According to r²SCAN, MgLu2SiO6 (I4/m) has an average volume per atom of 9.9 Å³/atom. According to PBEsol+SOC, TaAu (P4/mmm) has an average volume per atom of 16.9 Å³/atom. According to HSE06, MgAl2Se4 (No. 121) (+1.5% equibiaxial strain in (001)) has an average volume per atom of 25.8 Å³/atom. At the optPBE-vdW level, RbKMgGeO4 (No. 82) shows an average volume per atom of 16.7 Å³/atom. At the SevenNet-0 (machine-learned potential) level, Ba3Hf2O7 (I4/mmm) shows an average volume per atom of 16.2 Å³/atom. At the r2SCAN+rVV10 level, Y3NiIn2Al3 (No. 189) shows an average volume per atom of 21.2 Å³/atom. According to LDA, PtCu2Al4 (No. 65) has an average volume per atom of 14.1 Å³/atom. According to WC, SrPbF6 (No. 225) has an average volume per atom of 22.3 Å³/atom. Experiment gives SrPbF6 (P42/mmc) a volume of 15.20 Å³/atom (diffraction). At the r²SCAN level, BeZnTe2 (P-4m2) (+1.5% uniaxial strain along [001]) shows an average volume per atom of 25.7 Å³/atom. At the MACE-MPA-0 (machine-learned potential) level, In2O3 (Pbcn) (+4.5% biaxial strain in the (001) plane) shows an average volume per atom of 13.5 Å³/atom. In the lab, unstrained In2O3 (R-3c) shows a volume of 12.61 Å³/atom (diffraction). At the LDA level, CaNiBN (No. 129) shows an average volume per atom of 11.1 Å³/atom. According to HSE06, MgGaAlSe3Te (No. 1) has an average volume per atom of 27.4 Å³/atom. At the r²SCAN level, Ir2NiSi6 (No. 164) shows an average volume per atom of 14.5 Å³/atom. At the r2SCAN+D3(BJ) level, Li2InAlS4 (I-4) shows an average volume per atom of 20.8 Å³/atom. At the HSE12s level, LaCuGa2 (No. 166) shows an average volume per atom of 21.3 Å³/atom. At the Stillinger-Weber (force field) level, Hg8Se5Te3 (No. 156) shows an average volume per atom of 30.1 Å³/atom.